Task: estimate the LDA result for SrSi (strontium monosilicide) in Cmcm.
Answer: average volume per atom 26.1 Å³/atom
Experimentally, it has a volume of 27.64 Å³/atom (diffraction).

Q: What does Vashishta (force field) give for alpha-quartz SiO2 in P3121 (+1.5% biaxial strain in the (0001) plane)?
A: The average volume per atom is 12.8 Å³/atom.
Experimentally, unstrained SiO2 (P3221) has a volume of 12.56 Å³/atom (diffraction).

Q: What does PBEsol give for hcp Hf in P63/mmc?
A: The average volume per atom is 21.5 Å³/atom.
In the lab, it shows a volume of 22.35 Å³/atom (diffraction).

Task: estimate the PBEsol result for Al₅RhMoW in P4/mmm.
Answer: average volume per atom 14.7 Å³/atom